Computed values

- BaSbO3 in R-3, (11-20) plane strained biaxially by -0.75%: evGW@r²SCAN computed direct band gap 3.192 eV; vs experiment: unstrained BaSbO3 (breathing-distorted cubic perovskite, Fm-3m): smallest direct gap 2.54 eV (powder, 300 K, diffuse reflectance spectroscopy)
- calcium pyroniobate (Ca2Nb2O7) in C2/m: PBEsol computed energy band gap 4.04 eV; vs experiment: Ca2Nb2O7 (phase not stated): band gap 4.3 eV (powder)
- ScInSe2 in P63/mmc, +2% biaxial strain in the (0001) plane, other dimensions held: PBEsol (remark: without LO-TO splitting) maximum zone-center phonon frequency (no LO-TO splitting) 277 cm⁻¹
- NiBa3O4 in I4/mmm: PBEsol Hill-averaged shear modulus G_H 37.60 GPa, VRH-averaged elastic modulus E 99.39 GPa, C11 203.3 GPa, C12 110.7 GPa, C13 39.23 GPa
- Ga2Hf4CN in P-3m1: PBEsol B_0 158 GPa
- Sb2Se2Te in R-3m: LDA volume per atom 27.1 Å³/atom; vs experiment: Sb2Se2Te (R3m): volume 28.79 Å³/atom (diffraction)
- cadmium(II) selenide (CdSe) in P4_2/mnm, sheared by +2.4% between the [110] and [001] axes: SCAN computed direct band gap 1.054 eV; vs experiment: unstrained CdSe (hexagonal, P63mc): band gap 1.74 eV
- Zn3Cd3S2Se4 in P3m1, -1.6% uniaxial strain parallel to [1-100]: PBEsol (remark: without LO-TO splitting) maximum zone-center phonon frequency (no LO-TO splitting) 317 cm⁻¹